Simulation summary

crystal  symmetry  system  functional  remark  result  measured
Ti  #63  -  WC  -  density of states within about 0.4 eV of the Fermi level 1.263 states/eV per atom  -
fluorite-type NiSi$_{2}$(110) slab  -  5.8 Å film  PBE  -  work function 5.0 eV  NiSi2 (Fm-3m): work function 5.03 eV
TaNbAsP(010) slab  #44  10.3 Å film  SevenNet-l3i5 (machine-learned potential)  -  surface energy 2.2 J/m²  -
NbWMoS$_{6}$  #8  sheet, 1 layer  PET-OMat-S (machine-learned potential)  doubtful: it includes the strain energy of another functional's geometry  energy of formation -0.9 eV per atom  -
TaN(10-10) slab  #189  16.5 Å film  MACE-MPA-0 (machine-learned potential)  -  surface energy 1.7 J/m²  -
rhombohedral GeSe  #160  -  rev-vdW-DF2  -  calculated band gap 0.4 eV  GeSe (orthorhombic): band gap 1.2 eV (approximate value)
Ta$_{4}$InTe$_{4}$Se$_{4}$  #216  -  r2SCAN  -  density of states within about 0.4 eV of the Fermi level 0.602 states/eV per atom  -
Zr$_{2}$CAl MAX phase(10-10) slab  #194  5.7 Å film  r2SCAN  -  density of states within about 0.2 eV of the Fermi level 0.857 states/eV per atom  -
face-centered cubic Pd(111) slab  -  6.7 Å film  PBEsol  -  work function 5.4 eV  work function 5.67 eV ((111) face, from a review of measurements)
In$_{2}$CS  #156  titanium substituting for indium (Ti$_{In}$) (3-fold site), under +1% of biaxial strain in the (0001) plane (on the ordered crystal's own axes), 12.5% Ti  PBE+U  doubtful: the moment doesn't fit the electron count, so bands are partly filled on this k-mesh  calculated widest gap near the Fermi level 0.552 eV; calculated gap between filled and empty levels 0.000 eV  -
LaYAl$_{2}$O$_{6}$  #155  neutral yttrium vacancy (V$_{Y}$), 40-atom cell, from the pure elements  LDA  doubtful: it includes the strain energy of another functional's geometry  defect formation energy 12.7 eV  -
Al$_{5}$BN$_{6}$  #146  silicon substituting for boron (Si$_{B}$), 1 in 4  r2SCAN  -  lattice constant a 5.256 Å; lattice constant c 14.68 Å; mean distance from the doped site to its 4 nearest neighbours 1.771 Å; change in volume per atom 2.013 %  -
TaWMoP$_{3}$  #156  arsenic substituting for phosphorus (As$_{P}$) (next to 3 Ta and 3 W), 1 in 12  r2SCAN  -  density of states within about 0.4 eV of the Fermi level 0.397 states/eV per atom  -
Ca2Y2CAs2  P-6m2  neutral H interstitial, 28-atom cell  PBE  doubtful: the average over energy may be far from the value at the Fermi level itself, and can even change the other way  density of states within about 0.4 eV of the Fermi level 0.182 states/eV per atom  -
rock-salt TiN(001) slab  #225  6.3 Å film  PBE  -  density of states within about 0.2 eV of the Fermi level 0.383 states/eV per atom  -
CsSb2S4  P-1  neutral Sb vacancy (site 2 of 2), 28-atom cell  PBE  -  mean outward shift of the defect site's first shell of neighbours 0.339 Å; largest shift of a host atom 1.414 Å  -
InAlO$_{3}$  #8  -  MACE-MPA-0 (machine-learned potential)  -  volume 12 Å³ per atom  -
MoTe$_{2}$  -  neutral tellurium vacancy (V$_{Te}$) in a sheet, 36-atom cell  PBEsol  -  height between the outermost atoms 3.804 Å; mean outward shift of the defect site's first shell of neighbours -0.064 Å; largest shift of a host atom 0.167 Å  -
ZnGeP$_{2}$  #115  sulfur substituting for phosphorus (S$_{P}$), 1 in 16  PBEsol  -  lattice constant a 3.833 Å; lattice constant c 5.420 Å; mean distance from the doped site to its 4 nearest neighbours 2.411 Å; change in volume per atom 0.829 %  -
Pb2SeTe  P-1  (001) surface, 21.8 Å film  r2SCAN  -  electron affinity 3.4 eV  -
Li$_{2}$CuP  #194  lead substituting for lithium (Pb$_{Li}$), 1 in 16  PBEsol  doubtful: it includes the strain energy of another functional's geometry  substitution energy 2.9 eV  -
ZrNiSi2  Pmn21  (100) surface, 3.9 Å film  SevenNet-l3i5 (machine-learned potential)  -  surface energy 1.5 J/m²  -
Fe$_{4}$S$_{2}$TeSe  -  sheet  PBE  doubtful: the cell and its end members may not have kept one structure  energy of mixing from Fe2SSe and Fe2STe as such sheets -1.120 meV/atom  -
alpha-NaAlO$_{2}$(11-20) slab  #166  5.7 Å film  PBEsol+D3(BJ)  doubtful: it includes the strain energy of another functional's geometry  surface energy 2.2 J/m²  -